{"formula": "NaTaN2", "sg": "R-3m", "xc": "r2SCAN", "remark": "doubtful", "harmonic mean of the directional hole effective masses [mₑ]": 0.362}
{"formula": "WTa2Pt", "sg": "P4/mmm", "xc": "PBE", "E_f [eV per atom]": -0.3}
{"formula": "La2S3", "sg": "P-3m1", "measured": "La2S3 (phase not stated): density = 4.93 g/cm³", "xc": "PBEsol", "density ρ [g/cm³]": 4.854, "mean nearest-neighbour (NN) spacing [angstrom]": 2.849, "length of lattice vector a [angstrom]": 4.622, "c lattice constant [angstrom]": 6.916, "average distance from the S site to its first coordination shell [angstrom]": 2.942}
{"formula": "Sn2ZnO3", "sg": "P-3m1", "xc": "SevenNet-l3i5 (machine-learned potential)", "E_f [eV per atom]": -0.9}
{"formula": "α-Sn", "sg": "Fd-3m", "case": "-1% biaxial strain in the (001) plane", "measured": "unstrained Sn (Fd-3m): volume = 34.19 Å³/atom (diffraction)", "xc": "GFN1-xTB (tight binding)", "volume [Å3/atom]": 34}
{"formula": "ordered InSb0.5P0.5", "sg": "P-4m2", "xc": "PET-OMAD-S (machine-learned potential)", "G_VRH [GPa]": 23.15, "modulus of elasticity (Hill average) [GPa]": 60.33, "ω_max(Γ) of the simulation cell [cm⁻¹]": 285.7, "mixing enthalpy with respect to F-43m InP and F-43m InSb [meV per atom]": 42.96, "polycrystalline Poisson's ratio ν (Hill average)": 0.303, "polycrystalline P-wave velocity [km/s]": 3.916}
{"formula": "CaRu2P2", "sg": "I4/mmm", "case": "on the lattice of LaRu2P2", "xc": "LDA (VWN)", "calculated energy band gap [eV]": 0.0}
{"formula": "AlBAs2", "sg": "R3m", "case": "-0.8% biaxial strain in the (0001) plane", "xc": "PBEsol", "single-crystal elastic constant C33 [GPa]": 234.9, "single-crystal elastic constant C44 [GPa]": 51.02, "strain energy per atom [meV per atom]": 1.458, "avg. in-plane stress (+ = tension) [GPa]": -1.590, "polycrystalline Poisson's ratio ν (Hill average)": 0.235, "polycrystalline P-wave velocity [km/s]": 6.377}
{"formula": "CdZn2Se2Te", "sg": "P3m1", "xc": "PBE+D3(BJ)", "average electron effective mass [mₑ]": 0.08}
{"formula": "MoRu2Al", "sg": "P4/mmm", "case": "on the lattice of TiRu2Al", "xc": "PBEsol", "mean nearest-neighbour (NN) spacing [angstrom]": 2.606, "⟨dNN⟩ (Mo site, 8-fold coordination) [angstrom]": 2.606}
{"formula": "wurtzite AlN", "sg": "P63mc", "case": "+2% biaxial strain in the (0001) plane, other dimensions held", "measured": "unstrained AlN (P63mc): band gap = 6.19 eV (7 K)", "xc": "LDA", "calculated direct band gap [eV]": 4.116}
{"formula": "wurtzite zinc sulfide", "sg": "P63mc", "case": "started as wurtzite", "xc": "LDA", "energy relative to zinc blende [meV per atom]": 3.34}